tetragonal TiNbO<sub>4</sub> in No. 88 / HSEsol / theoretical band gap 0.00 eV
rhombohedral ScAlO<sub>3</sub> in No. 155, lattice fixed to that of InAlO<sub>3</sub> / revTPSS / theoretical band gap 4.32 eV
trigonal TaZrS<sub>3</sub>Te in No. 156, lattice fixed to that of TaMoS<sub>3</sub>Te / LDA / theoretical band gap 0.00 eV
TiSTe, sheet, +1.5% uniaxial strain in its plane, at right angles to a shortest lattice vector, other dimensions held / revPBE / theoretical band gap 0.00 eV
trigonal K<sub>2</sub>As<sub>2</sub>SnS<sub>6</sub> in No. 147, lattice fixed to that of Tl<sub>2</sub>As<sub>2</sub>SnS<sub>6</sub> / HSE06@PBE / theoretical band gap 2.06 eV [observed: K2As2SnS6 (P-3): optical gap 1.89 eV (at an unstated temperature, by diffuse reflectance, on a powder)]
rhombohedral SrAl<sub>2</sub>ZrO<sub>6</sub> in No. 155 / HSE06@PBE / theoretical band gap 5.52 eV
orthorhombic AuGa in No. 65 / r²SCAN / theoretical band gap 0.00 eV [observed: AuGa (B31): band gap 0 eV (a metal, no gap)]
cubic BaCaHfTiO<sub>6</sub> in No. 216, lattice fixed to that of BaSrHfTiO<sub>6</sub> / PBE / theoretical band gap 2.39 eV
Mo2SSe2Te in P3m1 / GW (G0W0@PBE) (remark: doubtful) / theoretical band gap 0.80 eV
trigonal MoHfSe4 in P-3m1, #164, +1.5% equibiaxial strain in (0001) / LDA / theoretical band gap 0.00 eV
ZrO2 in P42/nmc / GW (G0W0@PBE) / theoretical band gap 5.53 eV [observed: band gap 5.8 eV (tetragonal)]
monoclinic Ga<sub>2</sub>Al<sub>2</sub>P<sub>3</sub>As in No. 8, ε_[001] = +1%, uniaxial / HSE06@PBE / theoretical band gap 1.89 eV
tetragonal Hf<sub>3</sub>ZrC<sub>2</sub>N<sub>2</sub> in No. 139 / PBEsol / theoretical band gap 0.00 eV
Bi<sub>2</sub>Te<sub>2</sub>S, ultrathin sheet, uniaxially strained by +3.6% along a shortest lattice vector / PBE / theoretical band gap 0.76 eV
BiVBr<sub>6</sub>, ultrathin sheet, uniaxially strained by +1% along a shortest lattice vector / WC (remark: doubtful: the gap is so narrow that the bands may be crossed or inverted) / theoretical band gap 0.09 eV
cubic Sr<sub>2</sub>ZnMoO<sub>6</sub> / PBEsol / theoretical band gap 1.98 eV [observed: Sr2ZnMoO6 (I4/m): band gap 2.7 eV (powder, diffuse reflectance)]